{"compound": "CuPt-ordered Ga0.5Al0.5As", "space_group": "R3m", "method": "PET-OMAD-S (machine-learned potential)", "volume [Å^3/atom]": 22.8}
{"compound": "monoclinic Sn4Ni3", "space_group": "C2/m", "method": "DFT (r2SCAN)", "volume [Å^3/atom]": 17.8, "measured": "volume = 17.86 Å³/atom (diffraction)"}